DFT results

GeW$_{2}$ (I4/mmm) was studied in DFT-PBE, where its volume equals 15.6 Å³/atom.
PbCdS$_{2}$ (lead cadmium sulfide) (R3m) was studied in PET-OMat-S (machine-learned potential), where its volume equals 30.6 Å³/atom.
Within DFT-r2SCAN, ScAlN2 (R-3m) is found to have a volume of 9.9 Å³/atom.
Within PBEsol+D3, InN (indium nitride) (F$\bar{4}$3m) is found to have a volume of 15.2 Å³/atom. Measurements on InN (P63mc) find a volume of 15.39 Å³/atom (diffraction).
MgHg$_{3}$S$_{4}$ (magnesium mercury sulfide) (Pm) was studied in PET-OMat-S (machine-learned potential), where its volume equals 26.0 Å³/atom.
Within MACE-MPA-0 (machine-learned potential), CoMn2SnO6 (R3) is found to have a volume of 11.1 Å³/atom.
WTiS$_{3}$Se (P3m1) was studied in PBE+D3(BJ), where its volume equals 18.4 Å³/atom.
ZnIn2Se4 (I-4) was studied in DFT-PBEsol, where its volume equals 26.5 Å³/atom. As measured, ZnIn2Se4 (I-4) has a volume of 26.60 Å³/atom (diffraction).